Simulation summary

When unstrained CdSe (P63mc) is measured, the electron mass is 0.13 m_e (at Γ). According to optB88-vdW, wurtzite CdSe [P63mc] (-2.4% uniaxial strain along [1-100]) has a me* of 0.05 mₑ.
At the DFT-r2SCAN level, orthorhombic Pb₂CdS₃ [Amm2, no. 38] shows a ΔEf of -0.6 eV atom⁻¹.
According to PET-MAD-S 1.6 (machine-learned potential), rhombohedral Pb₃CdTe₄ [R-3m, no. 166] (-1.2% (0001) biaxial strain) has an atomic volume of 33 Å³/atom.
At the DFT-PBEsol level, orthorhombic RhPt₅ [Cmmm, no. 65] (same cell size and shape as RhRu₅) shows an elastic-constant Debye temperature TD of 350.6 K.
As measured, unstrained ZnS (hexagonal (C6v)) has an electron mass of 0.28 m_e (single crystal). According to DFT-PBEsol, trigonal ZnS [P3m1, no. 156] (-0.8% (11-20) biaxial strain) has a me* of 0.17 mₑ.
At the DFT (LDA) level, MgPtGa [I4mm] shows a calculated electronic band gap of 0.0 eV.
According to SOGGA, trigonal RaAs₂O₆ [P-31m, no. 162] (uniaxial strain ∥ [1-100]: +2.4%) has an atomic volume of 14 Å³/atom.
According to PET-OMat-S (machine-learned potential), Ca6AlFeO2 [Fm-3m] has an atomic volume of 23 Å³/atom.
At the DFT-r2SCAN level, delafossite CuInO2 [R-3m] (+3% shear strain between [1-100] and [11-20]) shows a calculated electronic band gap of 0.7 eV.
According to DFT (LDA), GaSb (-0.8% (001) biaxial strain) has a strain energy of 0.987 meV/atom and a mean in-plane normal stress in the tension-positive convention of -0.727 GPa.
According to rVV10, C20H28Cl2O4 [P21/c] (remark: doubtful) has a hole effective mass mh* harmonically averaged over directions of 5.349 mₑ.
According to DFT-r2SCAN, tetragonal Zn₃Sn₂Se₅ [I4/mmm, no. 139] has a density of states within about 0.2 eV of the Fermi energy of 0.188 states/eV per atom.
At the SevenNet-l3i5 (machine-learned potential) level, tetragonal Ni₆CoAl [P4/mmm, no. 123] shows an atomic volume of 11 Å³/atom.
At the PET-OMat-S (machine-learned potential) level, hexagonal Mo₂Ir₃Ni₃ [P-6m2, no. 187] shows an atomic volume of 13 Å³/atom.
At the PBEsol+SOC level, trigonal IrNi₃Ag₆Al₂ [P3m1, no. 156] shows a density of states within about 0.4 eV of the Fermi energy of 0.630 states/eV per atom.
In the lab, C6H14O5 (C2) shows a = 10.675, b = 7.35, c = 5.197 Å (on the paper's own axes). According to r²SCAN+D3(BJ), monoclinic C₆H₁₄O₅ [C2, no. 5] (under 1.5 GPa) has a lattice constant a of 10.40 Å, a b lattice parameter of 7.150 Å, a c-axis lattice parameter of 4.905 Å, a ρ of 1.570 g/cm^3, a nearest-neighbor distance averaged over all atoms of 1.048 Å and a minimum first-shell coordination distance d_min of H of 0.988 Å.
At the DFT (LDA) level, triclinic Ga₆AlBN₄As₄ [P1, no. 1] (+1.5% (001) biaxial strain) shows a calculated electronic band gap of 0.0 eV.
According to DFT (LDA), Cs2LiCrH6 [P-3m1] (spins ferromagnetic) has a largest single-site spin moment (m_max) of 2.049 Bohr magnetons.
According to DFT-HSE06, orthorhombic SnPb₂TeO₄Br₂ [Amm2, no. 38] ((100)-plane biaxial strain: +2.4%, cell clamped out of plane) has a calculated electronic band gap of 2.3 eV.
According to LDA+SOC, Nb2WReSe8 [Pmm2] has a density of states within about 0.4 eV of the Fermi energy of 0.510 states/eV per atom and a largest single-site spin moment (m_max) of 0.000 Bohr magnetons.
According to DD-PBE0, triclinic Al₅GaN₅As [P1, no. 1] (+2.4% (001) biaxial strain) has a calculated electronic band gap of 1.9 eV.
According to vdW-DF-cx, trigonal Hf₃TiBi₂As₂ [P-3m1, no. 164] (0% unlike-species pairs, P-3m1 ordering) (remark: doubtful: it includes the strain energy of another functional's geometry) has a ΔEf of -0.6 eV atom⁻¹.
According to DFT-HSE06, orthorhombic CsKMoOF₅ [Imm2, no. 44] has an atomic volume of 21 Å³/atom.
According to vdW-DF2, trigonal Mn₂Ga₂Si [P-3m1, no. 164] (spin polarization neglected) (remark: doubtful: it includes the strain energy of another functional's geometry) has an energy difference ΔE with respect to the ferromagnetically initialised state of 334.7 meV per Mn atom.